First-principles data

Crystal	Space group	System	lab value	Theory	Remark	Result
Cu₃Cr	Pm3̄m	-	-	SevenNet-l3i5 (machine-learned potential)	not the ground state	lowest optical phonon at the zone centre (negative if imaginary) 139.0 cm⁻¹
PtNbSi	P6₃mc	-	PtNbSi (Pnma): volume = 15.00 Å³/atom (diffraction)	optB88-vdW	-	volume 15.9 Å³/atom
IrCaKH₆	F4̄3m	-	-	DFT-PBEsol	-	lowest optical phonon at the zone centre (negative if imaginary) 129.4 cm⁻¹; mean electronic relative permittivity 3.844; long-wavelength refractive index (mean over directions) 1.961; birefringence (extraordinary less ordinary index) 0.000
Fe₂SrS₄	I4/m	-	-	DFT-r2SCAN	-	volume 22.4 Å³/atom
Ag₃ZrSc₂	P4/mmm	in the Sc₂ZrPd₃ lattice	-	r2SCAN+SOC	-	calculated band gap 0.00 eV
SrBaICl₃	R3m	-	-	DFT-HSE06	-	bulk modulus 20 GPa
Al₅InP₄Sb₂	P3m1	-	-	PBEsol+D3(BJ)	-	calculated band gap 0.00 eV
GaCa₃O	Pm3̄m	-	-	r2SCAN+rVV10	-	formation energy -1.55 eV/atom
Zn4SSe3	I-42m	+2% uniaxial strain along [001]	-	Stillinger-Weber (force field)	-	energy relative to the unstrained cell 1.860 meV/atom; uniaxial stress, positive in tension 1.368 GPa
HfSi	Cmcm	-	-	DFT-PBEsol	doubtful	mean Fermi velocity 5.345 10⁵ m/s
Co2FeAl	Fm-3m	-1% biaxial strain in the (001) plane	-	SevenNet-0 (machine-learned potential)	-	energy relative to the unstrained cell 1.077 meV/atom; mean in-plane stress, positive in tension -1.455 GPa
BiSc₂AsO₆	R3m	-	-	optB88-vdW	-	calculated band gap 3.08 eV
Zn₄PbS₄Te	R3m	-	-	MACE-MPA-0 (machine-learned potential)	-	elastic constant C11 68.76 GPa; elastic constant C12 32.78 GPa; elastic constant C13 30.10 GPa; elastic constant C33 103.1 GPa; elastic constant C44 -41.12 GPa
LaY3O	P4/mmm	-	-	DFT-r2SCAN	-	density of states within about 0.4 eV of the Fermi level 1.103 states/eV per atom; highest zone-centre vibration of the computed cell 284.4 cm⁻¹
AuSeBr	P-1	-	-	r2SCAN+D3(BJ)	-	lattice constant a 5.566 Å; lattice constant b 5.689 Å; lattice constant c 6.081 Å; density 7.153 g/cm³; mean distance to the nearest neighbour 2.431 Å; mean distance from Br to its nearest neighbour 2.456 Å
YHBrI	P63mc	-1% uniaxial strain along [0001]	-	rVV10	-	volume 24.4 Å³/atom
Al₃Cu₂Ni	Cmmm	in the PtCu₂Al₃ lattice	-	DFT (LDA)	-	calculated band gap 0.00 eV
AlIn₄P₅	Imm2	-	-	PET-OMat-S (machine-learned potential)	-	shear modulus (Hill average) 34.03 GPa; Young's modulus (Hill average) 86.49 GPa; highest zone-centre vibration of the computed cell 403.0 cm⁻¹; Poisson's ratio (Hill average) 0.271; Vickers hardness (empirical estimate) 5.139 GPa; longitudinal speed of sound in a polycrystal 5.058 km/s
Cs₂GeCl₅I	I4mm	+1.5% biaxial strain parallel to (110)	-	DFT-r2SCAN	without LO-TO splitting	highest zone-center phonon 297 cm-1
Ti4SeS	P-6m2	-	-	DFT-PBEsol	-	elastic constant C44 96.76 GPa; Drude plasma energy (mean over directions) 1.571 eV; Drude plasma energy (in the basal plane) 1.870 eV; Drude plasma energy (along c) 0.645 eV; resistivity times mean free path, ρλ (mean over directions) 37.73 10⁻¹⁶ Ω m²; resistivity times mean free path, ρλ (in the basal plane) 26.86 10⁻¹⁶ Ω m²
InAgPdNi	Pmmm	-	-	MACE-MPA-0 (machine-learned potential)	-	lowest optical phonon at the zone centre (negative if imaginary) 80.10 cm⁻¹
ZnAgHf₄N₂	P6̄m2	-	-	PET-MAD-S 1.6 (machine-learned potential)	-	shear modulus (Hill average) 63.53 GPa; Young's modulus (Hill average) 165.2 GPa; elastic constant C11 257.1 GPa; elastic constant C12 78.08 GPa; elastic constant C13 91.27 GPa; elastic constant C33 206.2 GPa
Ga₂AsSb	R3̄m	-	-	DFT-PBEsol	-	density 6.686 g/cm³; mean distance to the nearest neighbour 2.699 Å; lattice constant a 3.795 Å; mean distance from the Ga site to its 6 nearest neighbours 2.762 Å
BaCN₂	C2/m	-	-	DFT-PBEsol	-	elastic Debye temperature 196.9 K